| Formula | Symmetry | Theory | Remark | Formation energy per atom [eV per atom] | experiment |
|---|---|---|---|---|---|
| PNO | P32 | TM | - | -1.15 | PNO (alloy, I-42d): formation enthalpy -371.7 kJ/mol (298 K, high-temperature solution calorimetry in sodium molybdate melt) |
| AuAlS2 | I-42d | PET-MAD-S 1.6+D3(BJ) (machine-learned potential) | - | -0.76 | - |
| tetragonal MgBaSi | P4/nmm | LDA | - | 0.17 | - |
| monoclinic ScCuSTe | C2/m | SCAN | doubtful: it includes the strain energy of another functional's geometry | -1.17 | - |
| BaRh2GeP | I4mm | HSE06 | - | -1.06 | - |
| rhombohedral Cu3TaSe3Te | R3m | r²SCAN+SOC | doubtful: it includes the strain energy of another functional's geometry | -0.53 | - |
| orthorhombic Cs2Sn2Br5Cl | Pmc2_1 | PBEsol | - | -1.37 | - |
| cubic Sr2Rh | Fm-3m | optB88-vdW | - | -0.22 | - |
| monoclinic NbAl5 | Cm | GAM | - | -0.15 | - |
| orthorhombic K3NaC4N4 | Fmm2 | vdW-DF3-opt1 | - | -0.32 | - |
| tetragonal ZrZnGe2 | P4/nmm | SevenNet-l3i5 (machine-learned potential) | - | -0.46 | - |
| orthorhombic Cd2Pb3S3Se2 | Imm2 | PET-OMAD-S (machine-learned potential) | - | -0.39 | - |
| orthorhombic Fr3CsBr4I4 | Amm2 | r²SCAN+SOC | doubtful: it includes the strain energy of another functional's geometry | -1.34 | - |
| tetragonal ZrIr2Zn | P4/mmm | vdW-DF3-opt1 | - | -0.69 | - |
| LiLuPtSn | F-43m | MACE-MPA-0 (machine-learned potential) | - | -0.92 | - |
| tetragonal MgTiN2 | I4_1/amd | r²SCAN+rVV10 | doubtful: it includes the strain energy of another functional's geometry | -1.65 | - |